Simulation summary

In4SeS3 [R3m, No. 160] | LDA | calculated band gap: 0.31 eV
Rb2ClBr [P4/mmm, No. 123] | PBE | calculated band gap: 4.45 eV
Al5InP2As3Sb [Cm, No. 8] | PBEsol | calculated band gap: 0.74 eV
HfSiO4 [Cmmm, No. 65], (010) surface, 6.5 Å film | LDA | calculated band gap: 1.85 eV; vs experimental value: bulk HfSiO4 (amorphous): band gap 6.0 eV
rocksalt NbC, (110) surface, 9.4 Å film | PBEsol | calculated band gap: 0.00 eV; vs experimental value: bulk NbC (NaCl type, Fm-3m): band gap 0 eV (a metal, no gap)
SnGeSi14 [Amm2, No. 38] | revPBE | calculated band gap: 0.46 eV
TaAl [P-6m2, No. 187], (11-20) surface, 4.4 Å film | r2SCAN | calculated band gap: 0.00 eV; vs experimental value: bulk TaAl (phase not stated): band gap 0 eV (metallic, no gap)
ZrAs2 [Pnma, No. 62], (010) surface, 5.5 Å film | PBEsol | calculated band gap: 0.00 eV
Fe12Pt2SiGe [I4/mmm, No. 139] | PBE | calculated band gap: 0.00 eV
ZnO [F-43m, No. 216], (110) surface, 8.0 Å film | r2SCAN | calculated band gap: 1.61 eV; vs experimental value: bulk ZnO (zinc blende, F-43m): band gap 3.27 eV
Mg2Zn2S3Se [P3m1], (11-20) surface, 9.9 Å film | r2SCANh | calculated band gap: 3.62 eV
monoclinic Cu2SnS3, (010) surface, 16.9 Å film | HSEsol | calculated band gap: 0.78 eV
InGaAs2 [Pmc2_1, No. 26] | revPBE | calculated band gap: 0.16 eV; vs experimental value: Ga0.5In0.5As (alloy): band gap 0.8 eV (polycrystal, 100 K, direct, n = 5e16 to 2.5e18 cm-3, photoconductivity)
hexagonal GaP, (11-20) surface, 7.8 Å film | WC | calculated band gap: 1.76 eV; vs experimental value: GaP (wurtzite, P63mc): band gap 2.13 eV (nanostructure, 4 K)
PbCdSeTe [R3m, No. 160] | LDA (remark: doubtful: the gap is so narrow that the bands may be crossed or inverted) | calculated band gap: 0.08 eV
Al2PSb [R3m, No. 160] | HSE06@PBE | calculated band gap: 0.95 eV
Ga3SbS4 [I4/mmm, No. 139], (100) surface, 8.2 Å film | PBE | calculated band gap: 0.00 eV
Ga2O3 [R-3, No. 148], (11-20) surface, 5.1 Å film | PBE+D3 | calculated band gap: 2.10 eV; vs experimental value: bulk Ga2O3 (β, monoclinic): band gap 4.8 eV (approximate)
Ge2SSe [Pmc2_1, No. 26] | HSE06@PBE | calculated band gap: 1.49 eV; vs experimental value: Ge2SSe (alloy, Pnma): band gap 1.28 eV (optical absorption)
sphalerite (ZnS), (110) surface, 7.7 Å film | r2SCAN | calculated band gap: 2.92 eV; vs experimental value: bulk ZnS (sphalerite, F-43m): band gap 3.6 eV (at Γ)
Na3VO4 [I-42m, No. 121] | HSE06 | calculated band gap: 5.57 eV
HgZnSeTe [R3m, No. 160], (11-20) surface, 4.4 Å film | HSE06 | calculated band gap: 2.52 eV
Sn3MoO8 [Immm, No. 71] | PBEsol | calculated band gap: 0.00 eV
GaTe, free-standing 2D crystal | HSE06@PBE | calculated band gap: 2.05 eV